First-principles data

ordered GaP₀.₅Sb₀.₅ in R3m, No. 160, under an applied pressure of 8 GPa by r2SCAN+D3(BJ) => V/N 21.9 Å³/atom
Cu₂Cr₂V₂O₁₁ in C2/m, No. 12 by PBE+U => V/N 12.2 Å³/atom
ordered Si₀.₅Ge₀.₅ in P3m1, No. 156, +2% (101̄0) biaxial strain by DFT-PBEsol => V/N 22.1 Å³/atom
ordered Ga₀.₅Al₀.₅As in R3m, No. 160, -2.4% (0001) biaxial strain by GFN1-xTB (tight binding) => V/N 22.1 Å³/atom
K2La2Ti3O10 in I4/mmm by DFT-PBE => V/N 13.5 Å³/atom
CaPb₂Ti₃O₉ in P4mm, No. 99 by MACE-MPA-0+D3(BJ) (machine-learned potential) => V/N 12.4 Å³/atom
CaRh₂ in Fd3̄m, No. 227, under an applied pressure of 7.5 GPa by PET-OMat-S (machine-learned potential) => V/N 17.1 Å³/atom
rock-salt SrS by WC => V/N 26.8 Å³/atom; vs experiment: volume = 27.14 Å³/atom (diffraction)
TaMo in Cmmm, +0.8% biaxial strain in the (001) plane by DFT-PBE => V/N 17.0 Å³/atom
In₂GaSb₂As in Imm2, No. 44 by MACE-MPA-0 (machine-learned potential) => V/N 31.8 Å³/atom
Pb₅Ge₇ in P3, No. 143 by DFT (LDA) => V/N 27.7 Å³/atom
Ni₇Al₂Ge₂ in P6̄m2, No. 187 by PET-OMat-S (machine-learned potential) => V/N 12.3 Å³/atom
Li2ThN2 in P-3 by DFT-r2SCAN => V/N 13.0 Å³/atom; vs experiment: volume = 13.11 Å³/atom (diffraction)
YLuO₃ in P3m1, No. 156, +1% (112̄0) biaxial strain by PET-MAD-S 1.6 (machine-learned potential) => V/N 13.3 Å³/atom
AuAg₂In in P3m1, No. 156, +1.2% (112̄0) biaxial strain by PET-OMat-S (machine-learned potential) => V/N 19.7 Å³/atom
ordered Zr₀.₅Ti₀.₅S₁.₅Se₀.₅ in P3m1, No. 156 by rev-vdW-DF2 => V/N 21.4 Å³/atom
ordered ZnS₀.₈Te₀.₂ in I4̄m2, No. 119 by PET-MAD-S 1.6 (machine-learned potential) => V/N 21.2 Å³/atom
CaZrAl₈ in C2/m, No. 12 by DFT-r2SCAN => V/N 19.4 Å³/atom
MnFe2Ni9 in P-3m1, +1.5% uniaxial strain along [11-20] by PET-OMat-S (machine-learned potential) => V/N 11.2 Å³/atom
Ag₂Hg in P6̄m2, No. 187 by DFT-PBE => V/N 19.8 Å³/atom
KTe₂O₆ in Fd3̄m, No. 227 by DFT-PBE => V/N 16.1 Å³/atom; vs experiment: KTe2O6 (C2/m): volume = 14.34 Å³/atom (diffraction)
w-InN, +2% (0001) biaxial strain by DFT-PBEsol => V/N 15.9 Å³/atom; vs experiment: unstrained InN (P63mc): volume = 15.39 Å³/atom (diffraction)
NbWS4 in Cm, -1.5% uniaxial strain along [010] by optB88-vdW => V/N 18.8 Å³/atom
HfSSe in P2/m, No. 10, under uniaxial strain of +0.5% in the [001] direction by PBE+D3(BJ) => V/N 23.0 Å³/atom